B20 RuGe, (001) face, t_film = 7.3 Å by PBE -> electron work function 4.6 eV
Mg3ICl5 (space group P31m) by PET-OMAD-S+D3(BJ) (machine-learned potential) -> cell volume per atom 23 Å3/atom
Ta2V (space group I4/mmm), (110) face, t_film = 6.7 Å by PBEsol -> E_surf 2.6 J m-2
Sb2Se2Te, neutral vacant Sb site (Va_Sb) (next to 3 Se and 3 Te) in a sheet, 35 atoms/cell by LDA -> computed width of the largest electronic gap close to EF 0.517 eV, computed HOMO-LUMO energy gap ΔEHL 0.000 eV
TiSSe (space group P3m1), sheet, 1 layer by PBE+D3(BJ) (remark: doubtful) -> electron work function 5.4 eV
Ge3Si3N8 (space group C2), B substituting for Ge (site 1 of 2), 1 in 6 by PBE+D3(BJ) (remark: doubtful: it includes the strain energy of another functional's geometry) -> substitutional energy -0.2 eV
InAlN2 (space group P3m1), (11-20) face, t_film = 5.0 Å by PBE -> CBM depth below vacuum 4.4 eV
zinc difluoride, (001) thin film, approx. thickness 8 Å, Cd instead of the outermost Zn by LDA -> CBM depth below vacuum 4.2 eV
BaFe2PbO6 (space group P4/mmm), F substituting for O (6-fold site), 16.7% F by PBEsol -> unit-cell edge length a 3.847 Å, length of lattice vector c 8.107 Å, average bond length at the dopant site (2 nearest neighbors) 2.192 Å, ΔV_atom/V_atom 3.114 %
γ-tungsten(VI) oxide, neutral vacant W site (Va_W) (site 1 of 2), 32-site supercell, μ_O at the O-rich limit by LDA (remark: doubtful: it includes the strain energy of another functional's geometry) -> energy of formation 2.8 eV
ScGaAl2P4 (space group P1) by GFN1-xTB (tight binding) -> cell volume per atom 21 Å3/atom
molybdenum digermanide (space group Pnma) by PET-MAD-S 1.6 (machine-learned potential) -> cell volume per atom 16 Å3/atom [experimental value: volume 15.65 Å³/atom (diffraction)]
Pb4SnS5 (space group I4/mmm), (100) surface, 6.3 Å film by PET-OMAD-S (machine-learned potential) -> E_surf 0.6 J m-2
silicon carbide (space group P63/mmc), (10-10) face, t_film = 9.9 Å by PBEsol -> E_surf 3.3 J m-2 [experimental value: SiC (phase not stated): mean surface energy 2.8 J/m² (ceramic)]
black arsenic, two-dimensional (2D) nanosheet, 1L nanosheet by rev-vdW-DF2 -> CBM depth below vacuum 4.1 eV
Si4Ge3Sn (space group P1), neutral vacant Ge site (Va_Ge) (next to 2 Ge and 2 Si), 32 atoms/cell by PBE (remark: doubtful: a label or description may not fit the structure that was computed) -> average nearest-neighbor outward relaxation at the defect site -0.639 Å, maximum atomic displacement in the host lattice 2.224 Å